formula & symmetry & case & method & remark & cell volume per atom [Å3/atom] & lab value \\
\hline
NiPd$_{3}$Ge$_{2}$Si$_{2}$ & Pm & - & DFT-PBE & - & 15 & - \\
TiTaNbAl9 & Fmm2 & - & DFT-PBE & - & 16 & - \\
SnSi5C4Ge2 & P3m1 & +2.4% uniaxial strain along [1-100] & PET-OMat-S (machine-learned potential) & - & 15 & - \\
Pb$_{4}$Pt & Ccce & - & EAM (force field) & doubtful: it relaxed to a cell whose proportions differ from the given one's by over 8% & 29 & Pb4Pt (P4/nbm): volume 26.55 Å³/atom (diffraction) \\
perovskite SnCdO$_{3}$ & - & - & SevenNet-l3i5+D3(BJ) (machine-learned potential) & - & 12 & - \\
MoZrN$_{2}$ & R$\bar{3}$m & +1.5% uniaxial strain along [1-100] & DFT-PBE & - & 11 & - \\
AlYO3 & P3m1 & -1% biaxial strain in the (0001) plane & PET-OMat-S (machine-learned potential) & - & 13 & unstrained AlYO3 (P63/mmc): volume 12.34 Å³/atom (diffraction) \\
Al$_{2}$GaCoO$_{6}$ & R3 & - & PBE+U & - & 9 & - \\
Na3BrI2 & P-3m1 & +2% biaxial strain in the (0001) plane & DFT-PBE & - & 33 & - \\
ordered Sr$_{0.5}$Ca$_{0.5}$RuO$_{3}$ & I$\bar{4}$2m & - & SevenNet-l3i5 (machine-learned potential) & - & 12 & - \\
ScCuF$_{4}$ & Cmmm & at 1 GPa & CHGNet 0.3.0 (machine-learned potential) & - & 14 & - \\
ordered Hf$_{0.4}$Ti$_{0.6}$N & Immm & +0.8% biaxial strain in the (001) plane & DFT-PBEsol & - & 10 & - \\
CuAl & Cmmm & - & DFT-PBE & - & 14 & CuAl (C2/m): volume 14.03 Å³/atom (diffraction) \\
ZrSiC$_{2}$ & P3m1 & - & DFT-PBE & - & 13 & - \\
VNbN$_{2}$ & Pmma & +0.5% biaxial strain in the (010) plane & DFT-PBE & - & 10 & - \\
Hf$_{2}$BiLiO$_{6}$ & I$\bar{4}$2m & - & CHGNet 0.3.0 (machine-learned potential) & - & 13 & - \\